Calculations on Pb4Lu2O7 (#4) with r²SCAN yield a net moment of 0.00 μB per atom.
Calculations on Al6(C3H8N6)F20·2H2O (#42) with r2SCAN+rVV10 yield an energy of formation of -2.27 eV per atom.
Calculations on CuSc7In6Se14 (#146) with a learned potential, harmonic, on a structure that the potential relaxed and DFT didn't yield a lowest optical phonon at Γ (negative if imaginary) by a learned potential of 39 cm⁻¹, a highest phonon at Γ without the LO shift by a learned potential of 287 cm⁻¹, a lowest phonon among the waves that double the cell (negative if imaginary) by a learned potential of 29 cm⁻¹, a most imaginary phonon (negative, or 0 if there is none) by a learned potential of 0 cm⁻¹, a top of the phonon spectrum by a learned potential of 307 cm⁻¹ and a mean phonon frequency by a learned potential of 132 cm⁻¹.
Calculations on ZnCrO4 (#63) with r²SCAN yield a net moment of 0.00 μB per atom.
Calculations on LiCuTe (#120) (temperature: 600, bands: hse06, doping: 21) with Boltzmann transport at a constant relaxation time (r2SCAN's bands fitted to HSE06's, with spin-orbit coupling) yield a Seebeck coefficient with 10²¹ holes per cm³ at 600 K from the bands alone of 71 μV/K, a conductivity mass with 10²¹ holes per cm³ at 600 K of 0.70 mₑ, a complexity factor with 10²¹ holes per cm³ at 600 K of 2.3, a peak power factor with holes at 600 K for 10 fs of 22.8 μW/(cm K²), a peak power factor with holes at 600 K for 10 fs along the best axis of 23.9 μW/(cm K²) and a ratio of the best axis's peak power factor with holes at 600 K to the worst axis's at that doping of 1.1.
With optB86b-vdW, we obtain for LaYSnTe7 (#38) a net moment of 0.00 μB per atom.
With r²SCAN, we obtain for SbP (#225) a net moment of 0.00 μB per atom.
Calculations on ZnSi2B12 (Pnma) with r²SCAN yield a density of 2.98 g/cm³ and a cohesive energy of 5.71 eV/atom.
With Boltzmann equation in r2SCAN, we obtain for ZnGa2GeN4 (#82) a share of the lattice thermal conductivity that is tunnelling between modes at 300 K by the Boltzmann equation in r2SCAN of 0.14 %, a ratio of the best direction's lattice thermal conductivity to the worst's at 300 K by the Boltzmann equation in r2SCAN of 1.03, a lattice thermal conductivity in its worst direction at 300 K by the Boltzmann equation in r2SCAN of 85.72 W/(m K), a mean width of the phonons, as a share of their frequency, at 300 K by the Boltzmann equation in r2SCAN of 0.32 %, a mean lattice thermal conductivity at 300 K by the Boltzmann equation in r2SCAN of 87.23 W/(m K) and a mean lattice thermal conductivity in r2SCAN at 300 K in grains of 20 nm of 10.8 W/(m K).
Calculations on KBiO2 (#15) with Meep, on r2SCAN+rVV10 with the gap of HSE06 yield a wire-grid extinction ratio at 193 nm of 36.4 dB and a wire-grid transmittance at 193 nm of 28 %.
With r²SCAN, we obtain for BeB2N2 (#156) a volume of 6.5 Å³ per atom.
With r²SCAN, we obtain for Ge2As2S7 (#14) a net moment of 0.00 μB per atom.
Calculations on OsCu5AgBe3 (#99) with LDA yield a density of 9.96 g/cm³, an energy above competing phases of 88 meV/atom and a states at Fermi level of 0.31 per eV per atom.
Calculations on the (111) surface of η-AuSn4 (Ccce) with r²SCAN yield a work function of 4.22 eV.
With HSE06 with independent particles, we obtain for Cr(SO4)F (#15) a Abbe number on HSE06's bands of 44.8, an electronic permittivity by independent particles on HSE06's bands of 2.84 and an absorption coefficient at 193 nm on HSE06's bands of 22.90 per μm.
With PBEsol's bands and phonons, by Fröhlich's formula, we obtain for LiInTe2 (Pmc21) a Fröhlich coupling α of the more strongly coupled carrier of 0.80.
As measured, SnO2 (P42/mnm) has a thermal conductivity of 30.3 W/(m K) (ceramic, 311 K, 98% SnO2, bulk density 6.62 g/cm3). Calculations on rutile SnO2 (P42/mnm) (temperature: 300, grain: 20) with Boltzmann equation in r2SCAN yield a mean lattice thermal conductivity at 300 K by the Boltzmann equation in r2SCAN of 46.12 W/(m K), a lattice thermal conductivity in its worst direction at 300 K by the Boltzmann equation in r2SCAN of 39.24 W/(m K), a ratio of the best direction's lattice thermal conductivity to the worst's at 300 K by the Boltzmann equation in r2SCAN of 1.53, a mean width of the phonons, as a share of their frequency, at 300 K by the Boltzmann equation in r2SCAN of 0.67 %, a share of the lattice thermal conductivity that is tunnelling between modes at 300 K by the Boltzmann equation in r2SCAN of 0.33 % and a mean lattice thermal conductivity in r2SCAN at 300 K in grains of 20 nm of 12.1 W/(m K).
With r2SCAN+rVV10, we obtain for Na3W2O7 (#36) a volume of 11.9 Å³ per atom.
With r²SCAN, we obtain for the rock-salt BiSe(110) surface a surface energy of 0.24 J/m².
Calculations on In4Te2S (#58) with r2SCAN+rVV10 yield an energy of formation of -0.42 eV per atom.
When LiVS2 (P-3m1) is measured, the volume is 15.19 Å³/atom (diffraction). With r²SCAN, we obtain for LiVS2 (#157) a volume of 15.9 Å³ per atom.
With r²SCAN, we obtain for CoNi3Be5 (#162) a volume of 8.6 Å³ per atom.
Calculations on Zr(CN2)2 (#60) with r2SCAN+rVV10 yield a bulk modulus of 45 GPa.
Calculations on Ta3N4 (#119) with r2SCAN+rVV10 yield a density of 13.19 g/cm³, an energy above competing phases of 99 meV/atom, a cohesive energy of 7.58 eV/atom and a states at Fermi level of 0.17 per eV per atom.